Calculated properties

compound  symmetry  system  measured  functional  result
rock-salt SrTe  Fm-3m  -  -  r2SCAN  VRH Poisson's ratio 0.236; isotropic aggregate V_P 3.702 km/s; transverse elastic wave velocity in the polycrystal 2.177 km/s; θ_D from elastic constants 214.0 K
rocksalt indium(III) nitride  -  in the ZrN lattice  unstrained InN (P63mc): Debye temperature = 660 K (298 K)  PBE  VRH Poisson's ratio 0.274; isotropic aggregate V_P 6.597 km/s; transverse elastic wave velocity in the polycrystal 3.683 km/s; θ_D from elastic constants 532.7 K
willemite-II silicon nitride  -  -  Si3N4 (P63/m): Poisson's ratio = 0.27 (ceramic, hot-pressed, 99-100% dense); Si3N4 (phase not stated): microindentation hardness = 17.2 GPa, longitudinal speed of sound = 11 km/s (approximate), transverse speed of sound = 6.25 km/s (ceramic), Debye temperature = 1150 K  rev-vdW-DF2  VRH Poisson's ratio 0.248; hardness (Vickers, empirical estimate) 22.55 GPa; isotropic aggregate V_P 11.43 km/s; transverse elastic wave velocity in the polycrystal 6.614 km/s; θ_D from elastic constants 1023 K
rocksalt lithium chloride  -  -  Poisson's ratio = 0.248 (rock salt, 295 K, Hill average of measured single-crystal constants, ultrasonic pulse), longitudinal speed of sound = 5.26 km/s (298 K), transverse speed of sound = 3.108 km/s (rock salt, 300 K, Hill average of measured single-crystal constants, ultrasonic pulse), Debye temperature = 422 K (calorimetric, low-temperature limit)  PBE+D3(BJ)  VRH Poisson's ratio 0.224; isotropic aggregate V_P 5.836 km/s; transverse elastic wave velocity in the polycrystal 3.479 km/s; θ_D from elastic constants 455.6 K
PbSrSn2O6  No. 225  -  -  PW91  VRH Poisson's ratio 0.260; isotropic aggregate V_P 5.954 km/s; transverse elastic wave velocity in the polycrystal 3.392 km/s; θ_D from elastic constants 466.5 K
half-Heusler TiPtGe  No. 216  -  -  rSCAN  VRH Poisson's ratio 0.308; isotropic aggregate V_P 5.220 km/s; transverse elastic wave velocity in the polycrystal 2.748 km/s; θ_D from elastic constants 352.1 K
ScIn3N4  No. 221  -  -  r2SCAN  VRH Poisson's ratio 0.256; isotropic aggregate V_P 6.764 km/s; transverse elastic wave velocity in the polycrystal 3.874 km/s; θ_D from elastic constants 553.5 K
RhAl3  Pm-3m  -  -  optB88-vdW  VRH Poisson's ratio 0.365; isotropic aggregate V_P 5.932 km/s; transverse elastic wave velocity in the polycrystal 2.739 km/s; θ_D from elastic constants 373.8 K
GeSiO4  No. 216  -  -  r2SCAN  VRH Poisson's ratio 0.366; isotropic aggregate V_P 9.139 km/s; transverse elastic wave velocity in the polycrystal 4.205 km/s; θ_D from elastic constants 528.7 K
KCaF3 (potassium calcium fluoride)  No. 221  -  -  r2SCAN  VRH Poisson's ratio 0.283; isotropic aggregate V_P 5.967 km/s; transverse elastic wave velocity in the polycrystal 3.282 km/s; θ_D from elastic constants 420.8 K
LiBiHf2O6  No. 225  -  -  LDA  VRH Poisson's ratio 0.303; isotropic aggregate V_P 6.017 km/s; transverse elastic wave velocity in the polycrystal 3.199 km/s; θ_D from elastic constants 451.4 K
cubic boron antimonide  -  -  -  LDA  VRH Poisson's ratio 0.178; hardness (Vickers, empirical estimate) 13.83 GPa; isotropic aggregate V_P 6.062 km/s; transverse elastic wave velocity in the polycrystal 3.793 km/s; θ_D from elastic constants 481.1 K